Computed values

When AlAgSTe (Cc) is calculated with RS-DDH, the calculated energy gap is 2.34 eV.
We ran r²SCAN on a (100) slab of SnAg2 (thickness: approx. 7 Å) and found that its calculated energy gap is 0.00 eV.
When Zn4Ag3Rh (110) (P4/mmm) (8.6 Å thick film) is calculated with r2SCAN+D3(BJ)-ATM, the work function is 4.64 eV.
We ran optB86b-vdW on Ga2Au2ScY (11-20) (P-3m1) (8.8 Å thick film) and found that its density of states within about 0.2 eV of the Fermi energy is 0.629 states/eV per atom.
We ran r²SCAN on Ga4Ta2Sc (101) (I4/mmm) (12.6 Å thick film) and found that its average nearest-neighbor distance is 2.682 Å, its slab thickness d between the centres of the outermost atoms is 10.97 Å and its minimum nearest-neighbour distance is 2.618 Å.
We ran BLYP on a neutral Ag-on-Cu antisite (site 2 of 3) in AgCu7 (Cmmm) (32-atom cell, Cu-rich) (remark: doubtful: it includes the strain energy of another functional's geometry) and found that its formation enthalpy is 0.18 eV.
When U3O8 (100) (Cmmm) (10.4 Å thick film) is calculated with GGA-PBEsol (remark: doubtful), the density of states within about 0.2 eV of the Fermi energy is 1.084 states/eV per atom and the spin polarization around the Fermi energy is 97.96 %.
When ZnLi2GeS4 (C2) is calculated with DD-RSH-CAM, the calculated energy gap is 4.60 eV. Measurements on ZnLi2GeS4 (α, orthorhombic) find a band gap of 4.07 eV.
We ran HISS on a two-dimensional structure of TlLiCl4 (C2/m) (2 monolayers) and found that its electron effective mass is 0.54 m_e.
We ran r2SCAN+rVV10 on neutral V(Hf) (site 3 of 3) in Ta2Hf3S2Se8 (Cm) (30-atom supercell, elemental reference states) (remark: doubtful: it includes the strain energy of another functional's geometry) and found that its formation enthalpy is 5.59 eV.
We ran GGA-PBEsol on Sc2Si2O7 (P21/c) and found that its formation energy is -3.27 eV atom⁻¹.
When P(S) in HgAg2GeSTe3 (Cm) (1 in every 4 substituted) is calculated with GGA-PBEsol, the substitutional energy is 0.91 eV.
When AgAsO3 (C2/m) is calculated with r²SCAN (remark: doubtful), the directionally averaged hole effective mass (harmonic mean) is 0.926 m_e.
We ran GGA-PBEsol on PtGe2 (Pnnm) and found that its a-axis lattice constant is 5.765 Å, its unit-cell parameter b is 6.216 Å and its length of lattice vector c is 2.922 Å. When it is measured, a = 5.779, b = 6.197, c = 2.914 Å (diffraction, on the paper's own axes).
When the (11-20) surface of Ti2CSb (R-3m) (4.8 Å film) is calculated with HSE (remark: doubtful: it includes the strain energy of another functional's geometry), the specific surface energy is 1.89 J m-2.
When neutral V(Te) (site 2 of 2) in ordered HgSe0.25Te0.75 (Pmn21) (32-atom supercell, elemental reference states) is calculated with HSE (remark: doubtful: it includes the strain energy of another functional's geometry), the formation enthalpy is 1.31 eV.
When AgMo5 (C2/m) is calculated with GGA-PBEsol (remark: without LO-TO splitting), the ω_max(Γ) is 270 cm-1.
When SnGaAlMgAs4 (I-4) is calculated with GGA-PBEsol, the electron effective mass is 0.06 m_e.
We ran DFT-LDA on CuCaAs (P31m) and found that its calculated E_gap (HOMO-LUMO) is 0.131 eV.
We ran HSE on Zn2Zr3O (001) (P4132) (3.6 Å thick film) (remark: doubtful: it includes the strain energy of another functional's geometry) and found that its specific surface energy is 1.87 J m-2.
When CoAuO2 (11-20) (R-3m) (10.0 Å thick film) is calculated with HISS, the total magnetic moment per atom is 0.29 μB per atom.
We ran r²SCAN on Nb3Se4 (0001) (P63/m) (3.4 Å thick film) and found that its specific surface energy is 0.59 J m-2.
We ran GGA-PBEsol on a neutral Mo vacancy (next to 6 Se) in WMo3Se7Te (Pm) (24-atom cell) (remark: doubtful) and found that its net spin magnetization integrated over the cell is 0.000 Bohr magnetons.
We ran r²SCAN on Ga6In5AlO18 (P1) and found that its electron effective mass is 0.35 m_e.
We ran r²SCAN on Lu(Sc) in RuScK2O6 (Fm-3m) (1 in every 4 substituted) and found that its substitutional energy is 0.05 eV.
We ran GGA-PBEsol on neutral V(Al) (next to 8 Al, 3 Nb and 1 Ti) in Al9WNbTi (Cm) (36-atom supercell, elemental reference states) and found that its formation enthalpy is 2.47 eV.
We ran BEEF-vdW on the (001) surface of KTcO3 (P21/m) (19.6 Å film) and found that its ionization energy is 3.92 eV.
We ran HSE on SnNi2Zr (10-10) (P63/mmc) (11.0 Å thick film) (remark: doubtful: it includes the strain energy of another functional's geometry) and found that its specific surface energy is 2.19 J m-2.
We ran HSE on P(In) in cubic In2Ge2O7 (1 in every 8 substituted) and found that its calculated max. energy gap near E_F is 2.455 eV and its calculated E_gap (HOMO-LUMO) is 2.455 eV. Experiment gives undoped In2Ge2O7 (C2/m) a band gap of 4.43 eV.
We ran r2SCAN+D4 on neutral Sr(i) in Au2SrBa4O8 (I4/mmm) (30-atom supercell, elemental reference states) and found that its formation enthalpy is 0.00 eV.
When Ag(Mg) in wurtzite MgSe (P63mc) (1 in every 24 substituted) is calculated with HSE03, the calculated max. energy gap near E_F is 2.545 eV, the net spin magnetization integrated over the cell is 1 Bohr magnetons and the maximum atom-resolved spin moment is 0.316 Bohr magnetons. As measured, undoped MgSe (zinc blende, F-43m) has a band gap of 4.05 eV (300 K).
We ran r2SCAN+SOC on HgCd2SSe2 (11-20) (P3m1) (4.3 Å thick film) and found that its electron affinity is 3.87 eV.